Simulation summary

MoCu in Pmmn; DFT (PBEsol); enthalpy of formation: 0.2 eV/atom
Zn$_4$MgO$_5$ in R-3m, #166; optB86b-vdW+U; electron effective mass m*: 0.24 m0
WNb in Fd-3m; r²SCAN+rVV10; N(E) within ~0.2 eV of E$_F$: 0.684 states/eV per atom; mean Fermi velocity ⟨v$_F$⟩: 6.915 10⁵ m/s
AgSbO2 in C2/c; vdW-DF2 (remark: without LO-TO splitting); highest Γ-point phonon frequency: 586 1/cm
Mg2Si in Fm-3m, +2.4% uniaxial strain along [001]; PET-OMAD-S (machine-learned potential) (remark: without LO-TO splitting); highest Γ-point phonon frequency: 271 1/cm; vs experiment: unstrained Mg2Si (Fm-3m): highest zone-centre phonon 267 cm⁻¹ (at 300 K)
BiSeBr in P2$_1$/m, #11; r²SCAN+D3(BJ); average volume per atom: 32 Å³/atom
Al$_3$NSb$_2$ in I-4m2, #119; DFT (r2SCAN); average volume per atom: 21 Å³/atom
Be$_4$Mg$_2$S$_3$Se$_3$ in P3m1, #156; DFT (r2SCAN); enthalpy of formation: -1.2 eV/atom